Cs3H5Mn [I4/mcm], neutral hydrogen interstitial, 36 atoms per supercell; HISS; calculated largest energy gap near the Fermi level: 3.277 eV; calculated energy gap between occupied and unoccupied states: 3.277 eV; total spin magnetic moment of the cell: 19 μ_B; highest spin moment of any atom: 3.836 μ_B
IrN2 [P21/c], Ag substituting for Ir, 1 in 16; DD-r2SCANH; calculated largest energy gap near the Fermi level: 0.218 eV; calculated energy gap between occupied and unoccupied states: 0.218 eV
I6NbV [P-31m], neutral lithium at an interstitial site, 24 atoms per supercell; HSE06+SOC (remark: doubtful); calculated largest energy gap near the Fermi level: 0.392 eV; calculated energy gap between occupied and unoccupied states: 0.392 eV
GaAl4N5 [I4/m], Hg substituting for Ga, 1 in 4; PBEsol (remark: doubtful: the moment doesn't fit the electron count, so bands are partly filled on this k-mesh); calculated largest energy gap near the Fermi level: 2.224 eV; calculated energy gap between occupied and unoccupied states: 0.000 eV
YSc5AlN7 [Cm]; GW (G₀W₀@r2SCAN); calculated largest energy gap near the Fermi level: 1.074 eV; calculated energy gap between occupied and unoccupied states: 1.074 eV
fergusonite-type CaMoO4, substitutional rhenium on the molybdenum site, substituted fraction x = 1/4; r²SCAN; calculated largest energy gap near the Fermi level: 2.890 eV; calculated energy gap between occupied and unoccupied states: 0.820 eV [measured: undoped CaMoO4 (I41/a): band gap 4.76 eV (single crystal, optical absorption edge)]
Y2O2BrI [P4mm], neutral I-on-Br antisite, 48-atom cell; HSE06+D3(BJ); calculated largest energy gap near the Fermi level: 4.537 eV; calculated energy gap between occupied and unoccupied states: 4.537 eV
WMo3S4Se4 [Imm2], V substituting for Mo (next to 3 S and 3 Se), 1 in 6; HSE06; calculated largest energy gap near the Fermi level: 0.797 eV; calculated energy gap between occupied and unoccupied states: 0.000 eV
Ba2In2O5 [C2/c], neutral barium vacancy (site 2 of 2), 36 atoms per supercell; r2SCANh; calculated largest energy gap near the Fermi level: 1.258 eV; calculated energy gap between occupied and unoccupied states: 0.000 eV; total spin magnetic moment of the cell: 2 μ_B; highest spin moment of any atom: 0.893 μ_B [measured: Ba2In2O5 (Ima2): optical gap 2.94 eV (at an unstated temperature, by diffuse reflectance spectroscopy, on a polycrystal)]
F8Ni2SrZn [Cmmm], substitutional sulfur on the fluorine site (next to 2 Ni and 1 Zn), substituted fraction x = 1/32; r²SCAN (remark: doubtful: two programs disagree under PBEsol); calculated largest energy gap near the Fermi level: 1.444 eV; calculated energy gap between occupied and unoccupied states: 1.444 eV
BiFeO3 [R-3], Sn substituting for Bi, 1 in 8; r²SCAN; calculated largest energy gap near the Fermi level: 0.702 eV; calculated energy gap between occupied and unoccupied states: 0.000 eV
O5SnW [C2], substitutional indium on the tin site, substituted fraction x = 1/4; DD-PBE0 (remark: doubtful); calculated largest energy gap near the Fermi level: 2.089 eV
AtNaO6Ra2 [Fm-3m]; HSE06; calculated largest energy gap near the Fermi level: 3.098 eV; calculated energy gap between occupied and unoccupied states: 2.552 eV
K2LiAlH6 [Fm-3m], Zn substituting for Li, 1 in 4; r²SCAN; calculated largest energy gap near the Fermi level: 2.001 eV; calculated energy gap between occupied and unoccupied states: 0.000 eV
orthorhombic ZnSiN2 [Pna21]; HSE06; calculated largest energy gap near the Fermi level: 4.856 eV; calculated energy gap between occupied and unoccupied states: 4.856 eV
Mg3CdZn2S6 [R3m], neutral Zn vacancy (site 1 of 2), 48-atom cell; PBEsol (remark: doubtful: the moment doesn't fit the electron count, so bands are partly filled on this k-mesh); calculated largest energy gap near the Fermi level: 1.750 eV; calculated energy gap between occupied and unoccupied states: 0.000 eV